First-principles data

r²SCAN run on chalcopyrite GaCuSe2 finished: unit cell dimension a = 5.612 Å, unit-cell parameter c = 11.09 Å [experiment: a = 5.596, c = 11.004 Å (298 K, X-ray diffraction)]
r²SCAN run on CaC6 [P63/mmc, No. 194] finished: unit cell dimension a = 4.328 Å, unit-cell parameter c = 8.933 Å
r²SCAN run on InTi3 [Fm-3m, No. 225] finished: unit cell dimension a = 6.638 Å
r2SCAN+D3(BJ) run on TaW3S2Se6 [P-6m2], P substituting for Se (site 1 of 3), 1 in 18 finished: unit cell dimension a = 3.297 Å, unit-cell parameter c = 25.74 Å, average distance from the dopant site to its 3 nearest neighbors = 2.420 Å, atomic volume change ΔΩ/Ω0 = -0.226 %